Formula & Space group & System & Method & Remark & Result & experiment \\
\hline
GaAlAs$_{2}$ & Cm & (010) face, 8.0 Å film & DFT (PBEsol) & - & surface energy 0.66 J m⁻² & - \\
PbSnO$_{2}$ & I-4m2 & 2D slab, 1 layer & rVV10 & - & mean NN distance 2.275 Å; vertical distance between the top and bottom atoms 2.506 Å; lattice parameter a 7.873 Å & - \\
PtNi$_{3}$Si$_{4}$ & Amm2 & neutral interstitial oxygen, 32-atom cell & DFT (LDA) & - & electronic DOS in a window of about ±0.4 eV centered on the Fermi energy 0.281 states/eV per atom & - \\
RbLaS2 & R-3m & S-site Se (Se_S), on 1 of 14 sublattice sites & PBEsol+D3(BJ) & - & theoretical width of the largest electronic gap close to E$_{F}$ 2.496 eV; theoretical energy of the lowest unoccupied state relative to the highest occupied state 2.496 eV & RbLaS2 (R-3m): band gap 3.84 eV (doped, band edge in photoluminescence excitation) \\
CsTlI2Br & No. 123 & - & DFT (PBE) & doubtful: the cell and its end members may not have kept one structure & mixing energy relative to CsTlBr$_{3}$ and CsTlI$_{3}$ in the Pm-3m structure 2.824 meV/atom & - \\
BaGa$_{2}$As$_{2}$ & P2$_{1}$/c & (010) face, 10.1 Å film & PBE0@PBE & - & theoretical energy band gap 1.70 eV & - \\
MgCuAl$_{2}$ & Cmcm & (001) face, 7.0 Å film & DFT (LDA) & doubtful: it includes the strain energy of another functional's geometry & surface energy 1.59 J m⁻² & - \\
SnGeC$_{2}$ & - & 2D slab & DFT (PBEsol) & doubtful: the cell and its end members may not have kept one structure & ΔE$_{mix}$ vs. isostructural 2D GeC and 2D SnC 43.37 meV/atom & - \\
half-Heusler TiFeSb & - & - & BLYP & - & magnetic moment per atom 0.32 μB/atom & - \\
TaNb$_{2}$N$_{3}$ & P-6m2 & neutral vacancy on the niobium sublattice, 24-atom cell & DFT (LDA) & - & electronic DOS in a window of about ±0.4 eV centered on the Fermi energy 0.298 states/eV per atom & - \\
diamond-cubic germanium & - & (111) face, 10.0 Å film, hydrogen-capped & DFT (r2SCAN) & - & electron affinity (EA) 4.09 eV & - \\
delta-molybdenum mononitride & P6$_{3}$mc & neutral vacancy on the nitrogen sublattice (site 2 of 2), 32-atom cell, Mo-rich & PET-MAD-S 1.6 (machine-learned potential) & - & formation energy E$_{f}$ 1.14 eV & - \\